Calculated properties

| Compound | Symmetry | System | experiment | Theory | Result |
|---|---|---|---|---|---|
| rhombohedral GaInSc2N4 | R3m | +1.6% axial strain in the [0001] direction | - | hybrid DFT (HSE06) | calculated minimum direct band gap 2.535 eV |
| hexagonal IrY | P63/mmc | - | IrY (phase not stated): formation enthalpy -132 kJ/mol (298 K, high temperature calorimetry) | PET-OMat-S (machine-learned potential) | E_f -0.7 eV/atom |
| monoclinic Cu3CsS2 | C2/m | - | - | r²SCAN+rVV10 | V/N 19 A^3/atom |
| monoclinic AlCsS2 | C2/c | - | - | TASK | calculated minimum direct band gap 5.782 eV |
| hexagonal Ti2NSb | P63/mmc | - | - | PET-OMat-S (machine-learned potential) | E_f -1.1 eV/atom |
| cubic AlLiCs2Cl6 | Fm-3m | biaxially strained by +2.25% in the (111) plane, cell otherwise fixed | - | DFT (PBEsol) | lowest zone-centre optic mode frequency (negative when imaginary) 33.32 1/cm |
| rhombohedral AcCsSSe | R3m | - | - | DFT (PBEsol) | lowest zone-centre optic mode frequency (negative when imaginary) 45.68 1/cm; orientationally averaged electronic relative permittivity ε_r,∞ 4.896; zero-frequency electronic refractive index (directional average) 2.213; n_e − n_o -0.154 |
| rhombohedral MgB | R-3m | - | - | DFT (r2SCAN) | V/N 13 A^3/atom |
| MnGa4 | Im-3m | at 4 GPa | MnGa4 (cubic PtHg4 type, Im-3m) at ambient pressure: a = 5.596 Å (300 K, powder X-ray diffraction) | DFT (r2SCAN) | lattice parameter a 5.496 Å; crystal density 6.679 g/cc; average nearest-neighbor distance 2.380 Å; shortest bond length from Ga to its first coordination sphere 2.380 Å; longest Ga–neighbour distance in the first coordination sphere 2.380 Å; relative volume change -4.033 % |
| tetragonal Cs2AsBr5 | I4mm | - | - | DFT (r2SCAN) | E_f -1.4 eV/atom |
| RbNaZn2P2 | P-3m1 | - | - | vdW-DF | calculated energy band gap 1.0 eV |
| orthorhombic AlAg2La2 | Immm | - | - | hybrid DFT (HSE06) | calculated energy band gap 0.0 eV |
| trigonal Sn2Sr | P-3m1 | - | - | DFT (LDA) | V/N 31 A^3/atom |
| monoclinic Bi2CdTe2Se2 | C2 | - | - | hybrid DFT (HSE06) | average distance from the Bi site to its 4 nearest neighbors 2.927 Å |
| Ti4CoPd | Cmmm | - | - | LAK | DOS within ~0.2 eV of E_F 0.664 states/eV per atom |
| orthorhombic PtTi2Si2 | Immm | - | - | PET-OMat-S (machine-learned potential) | V/N 15 A^3/atom |